DFT results

NbTi₅C₃ (space group C2/m) / r2SCAN meta-GGA / shear elastic modulus: 64 GPa / Young's modulus of elasticity: 167 GPa
TmSc(BO3)2 (space group R-3) / r2SCAN meta-GGA / shear elastic modulus: 76 GPa / Young's modulus of elasticity: 199 GPa
MoHf₄Ca₂₃O₃₂ (space group Cmmm) / r2SCAN meta-GGA / shear elastic modulus: 73 GPa / Young's modulus of elasticity: 180 GPa
CoTbO₃ (space group Pnma) / r2SCAN meta-GGA / shear elastic modulus: 107 GPa / Young's modulus of elasticity: 275 GPa
Ni5InAl2 (space group Cmmm) / r2SCAN meta-GGA / shear elastic modulus: 71 GPa / Young's modulus of elasticity: 187 GPa
η-MgZn2 (space group P63/mmc) / r2SCAN meta-GGA / shear elastic modulus: 42 GPa / Young's modulus of elasticity: 107 GPa [experiment: shear modulus = 32.6 GPa (single crystal, Hill average of measured single-crystal elastic constants), Young's modulus = 68.65 GPa (hexagonal Laves, polycrystal)]
Hf₂YN₃ (space group P6₃mc) / r2SCAN meta-GGA / shear elastic modulus: 167 GPa / Young's modulus of elasticity: 405 GPa
Pd5Ge2 (space group C2/c) / r2SCAN meta-GGA / shear elastic modulus: 24 GPa / Young's modulus of elasticity: 69 GPa
Zn₅Au₃Sr₂ (space group Ibam) / r2SCAN meta-GGA / shear elastic modulus: 16 GPa / Young's modulus of elasticity: 45 GPa
Sn₃Hg₈Ba₃ (space group Immm) / r2SCAN meta-GGA / shear elastic modulus: 13 GPa / Young's modulus of elasticity: 35 GPa
Ir₂Ti (space group I4₁/amd) / r2SCAN meta-GGA / shear elastic modulus: 133 GPa / Young's modulus of elasticity: 345 GPa
ScHf4N4 (space group I4/m) / r2SCAN meta-GGA / shear elastic modulus: 139 GPa / Young's modulus of elasticity: 345 GPa
HgZnGe2As4 (space group I-4) / r2SCAN meta-GGA / shear elastic modulus: 37 GPa / Young's modulus of elasticity: 92 GPa
InCu₂La₂ (space group P4/mbm) / DFT (PBEsol) / shear elastic modulus: 24 GPa / Young's modulus of elasticity: 64 GPa
LiPH2S2 (space group C2/m) / r²SCAN+D4 / shear elastic modulus: 6 GPa / Young's modulus of elasticity: 16 GPa
chalcopyrite GaAlAs2 (space group I-42d) / r2SCAN meta-GGA / shear elastic modulus: 46 GPa / Young's modulus of elasticity: 115 GPa
TaNiO₄ (space group I4₁md) / r²SCAN+U / shear elastic modulus: 91 GPa / Young's modulus of elasticity: 235 GPa
CoYB₅O₁₀ (space group P2₁/c) / r²SCAN+U / shear elastic modulus: 67 GPa / Young's modulus of elasticity: 178 GPa
BeIrZr (space group Pmma) / r2SCAN meta-GGA / shear elastic modulus: 104 GPa / Young's modulus of elasticity: 265 GPa
Mn2Sn3O8 (space group C2/m) / r²SCAN+U / shear elastic modulus: 44 GPa / Young's modulus of elasticity: 119 GPa
Re₂NiBa₄O₁₂ (space group R3m) / r2SCAN meta-GGA / shear elastic modulus: 43 GPa / Young's modulus of elasticity: 113 GPa
GdCaO₂ (space group R-3m) / r2SCAN meta-GGA / shear elastic modulus: 82 GPa / Young's modulus of elasticity: 205 GPa
CuCsTeS₃ (space group P2₁3) / r²SCAN+rVV10 / shear elastic modulus: 7 GPa / Young's modulus of elasticity: 19 GPa
Ti6SnBi (space group Pm-3) / r2SCAN meta-GGA / shear elastic modulus: 56 GPa / Young's modulus of elasticity: 144 GPa